First-principles data

Compound & Space group & System & Functional & Bulk modulus [GPa] & expt. \\
\hline
2H-WSe2 & P63/mmc & - & r2SCAN+rVV10 & 52 & bulk modulus 72 GPa \\
NiAlSi & P-62m & - & r2SCAN & 151 & - \\
inverse spinel nickel aluminate & Imma, #74 & - & r2SCAN+U & 208 & - \\
GaRh₄Fe₇ & P3̄m1, #164 & - & r2SCAN & 206 & - \\
Be₂MgAs₂ & P3̄m1, #164 & - & r2SCAN & 82 & - \\
orthorhombic gadolinium manganite & - & - & r2SCAN+U & 165 & bulk modulus 190 GPa (orthorhombic, 298 K, Birch-Murnaghan fit, K0' free, high-pressure synchrotron XRD) \\
Mn2Nb9S6 & P-62m & - & r2SCAN+rVV10 & 117 & - \\
AlMn₂Ge & P4/mmm, #123 & - & r2SCAN & 101 & - \\
Ta₇Zr₂Sc₂C₉ & R3̄m, #166 & - & r2SCAN & 253 & - \\
Heusler SnCo₂Sc & - & - & r2SCAN & 127 & - \\
CeBN & Cmcm & no spin & r2SCAN & 172 & - \\
Sn₄Pb₂Sr₂Ba & C2/m, #12 & - & r2SCAN+rVV10 & 38 & - \\
β-manganese monoboride & - & - & r2SCAN & 272 & - \\
TlAuZr & P6₃/mmc, #194 & - & r2SCAN & 114 & - \\
Mn2Hf3MoN3 & Cmme & - & r2SCAN & 179 & - \\
SnAu₂BaS₄ & Pban, #50 & - & r2SCAN & 28 & - \\
Al₂RhFe & P4/mmm, #123 & - & PBEsol & 203 & - \\
TaTi₂B₆ & P6/mmm, #191 & - & r2SCAN & 281 & - \\
InTiCo₂ & P6₃/mmc, #194 & - & r2SCAN & 142 & - \\
beta-vanadium(V) oxide & - & - & r2SCAN+rVV10 & 65 & V2O5 (Pmmn): bulk modulus 50 GPa \\
BaLa2SnTe2 & Cmcm & - & r2SCAN & 45 & - \\
CsCeBO₃F₂ & P1̄, #2 & - & r2SCAN+rVV10 & 32 & - \\
arsenic tritelluride & P2₁/c, #14 & - & r2SCAN+rVV10 & 20 & As2Te3 (C2/m): bulk modulus 24 GPa (powder, high-pressure X-ray diffraction) \\
Sr5Bi6NiO12Br6 & Amm2 & - & r2SCAN+rVV10 & 42 & - \\